Q: What does PET-OMat-S (machine-learned potential) give for Y4PdPtAl2 (space group Pmm2) (1 + 1 superlattice)?
A: The volume is 23.7 Å³ per atom.

Q: What does PET-OMat-S (machine-learned potential) give for orthorhombic CaCoAuSiGe (space group Imm2) (superlattice, 3/3 stacking)?
A: The volume is 17.9 Å³ per atom.

Task: estimate the DFT-PBEsol result for davemaoite (CaSiO₃) (space group Pm-3m).
Answer: volume 9.1 Å³ per atom
In experiments on CaSiO3 (P-1), the volume is 13.26 Å³/atom (diffraction).

Q: What does DFT-PBEsol give for tetragonal CrFeIr₆ (space group P4/mmm) (superlattice, 1/1 stacking)?
A: The volume is 13.5 Å³ per atom.

Q: What does DFT-HSE06 give for SnSb (space group Pmna) (4 + 4 superlattice)?
A: The volume is 28.0 Å³ per atom.
As measured, SnSb (Fm-3m) has a volume of 28.79 Å³/atom (diffraction).

Task: estimate the PET-OMat-S (machine-learned potential) result for tetragonal Ba₂MoWO₈ (space group I-4) (superlattice, 1/1 stacking).
Answer: volume 17.6 Å³ per atom

Q: What does DFT-r2SCAN give for tetragonal Hf₃Ru₂Ir (space group P4/mmm)?
A: The volume is 17.0 Å³ per atom.

Q: What does LDA+U give for ZrCuSiAs-type LaZnAsO (space group P4/nmm)?
A: The volume is 17.9 Å³ per atom.